## R-phase BFO
revTPSS results
orientation-averaged shear modulus G: 43.1 GPa
Young's modulus of a randomly oriented polycrystal: 115 GPa
isotropic transverse contraction ratio: 0.337
single-crystal elastic constant C11: 226 GPa
single-crystal elastic constant C12: 133 GPa
single-crystal elastic constant C13: 62.4 GPa
measured: C11 215 GPa (by acoustic pump-probe spectroscopy, on a single crystal)

## wolframite InTaO4 (space group P2/c)
SCAN results
orientation-averaged shear modulus G: 75.6 GPa
Young's modulus of a randomly oriented polycrystal: 199 GPa
isotropic transverse contraction ratio: 0.318
single-crystal elastic constant C11: 275 GPa
single-crystal elastic constant C12: 155 GPa
single-crystal elastic constant C13: 152 GPa

## Th3P4-type La₃S₄
r2SCAN meta-GGA results
orientation-averaged shear modulus G: 26.4 GPa
Young's modulus of a randomly oriented polycrystal: 71.3 GPa
isotropic transverse contraction ratio: 0.349
single-crystal elastic constant C11: 110 GPa
single-crystal elastic constant C12: 62.8 GPa
single-crystal elastic constant C13: 62.8 GPa

## rock-salt NaF (space group Fm-3m)
OFR2 results
orientation-averaged shear modulus G: 35.7 GPa
Young's modulus of a randomly oriented polycrystal: 87.6 GPa
isotropic transverse contraction ratio: 0.228
single-crystal elastic constant C11: 119 GPa
single-crystal elastic constant C12: 21.2 GPa
single-crystal elastic constant C13: 21.2 GPa
measured: shear modulus 31.4 GPa, Young's modulus 76 GPa, Poisson's ratio 0.24 (cubic, 293 K, polycrystal average from single-crystal data), C11 97 GPa (cubic, single crystal, 298 K), C12 24.3 GPa (300 K)